According to PET-OMAD-S (machine-learned potential), RuCu [P4/mmm] has a volume of 13 Å³ per atom.
According to GGA-PBEsol, MgZn2S3 [P3m1] (under 0.5 GPa) (remark: without LO-TO splitting) has a highest zone-center phonon frequency of 383 cm⁻¹.
At the GGA-PBEsol level, Ti2NbMo5 [C2/m] shows a density of states within about 0.2 eV of the Fermi level of 0.961 states/eV per atom, a shear modulus (Hill average) of 70.75 GPa, a Young's modulus (Hill average) of 191.8 GPa, a Poisson's ratio (Hill average) of 0.356, a longitudinal speed of sound in a polycrystal of 5.952 km/s and a transverse speed of sound in a polycrystal of 2.816 km/s.
According to r2SCAN+D3(BJ), AlSe [R3m] has a calculated smallest direct gap of 2.701 eV.
At the LDA level, hexagonal diamond Si ((11-20) in-plane biaxial strain of +2%, no out-of-plane cell relaxation) shows an energy relative to the unstrained cell of 11.28 meV/atom and a mean in-plane stress, positive in tension of 4.460 GPa.
According to GGA-PBEsol, Fr2K2BrCl3 [Pm] (remark: doubtful) has a hole mass (harmonic mean over directions) of 2.015 m_e.
According to GGA-PBEsol, Zn2SiGePAs3 [P1] has a hole mass (harmonic mean over directions) of 0.162 m_e, a shear modulus (Hill average) of 44.68 GPa, a Young's modulus (Hill average) of 111.9 GPa, a highest zone-centre vibration of the computed cell of 440.4 cm⁻¹, an energy of mixing from Zn2Si2PAs3 and Zn2Ge2PAs3 in the C2 structure of 0.167 meV/atom and a Poisson's ratio (Hill average) of 0.253.
According to PET-OMAD-S (machine-learned potential), half-Heusler MgCuSb [F-43m] has a volume of 19 Å³ per atom. When MgCuSb (F-43m) is measured, the volume is 19.55 Å³/atom (diffraction).
According to SevenNet-0 (machine-learned potential), Nb6CN2 [P-31m] has a lowest optical phonon at the zone centre (negative if imaginary) of 117.6 cm⁻¹.
At the PET-OMAD-S (machine-learned potential) level, VPd2Cu [P4/mmm] shows a volume of 13 Å³ per atom.
At the GGA-PBEsol level, MoB [I4_1/amd] ((100) in-plane biaxial strain of +1.6%, no out-of-plane cell relaxation) shows a lowest optical phonon at the zone centre (negative if imaginary) of 153.1 cm⁻¹.
According to GGA-PBEsol, SrPdCd [P-6m2] has a density of states within about 0.2 eV of the Fermi level of 0.444 states/eV per atom, a shear modulus (Hill average) of 14.15 GPa, a Young's modulus (Hill average) of 38.68 GPa, an elastic constant C11 of 89.40 GPa, an elastic constant C12 of 73.08 GPa and an elastic constant C13 of 32.36 GPa.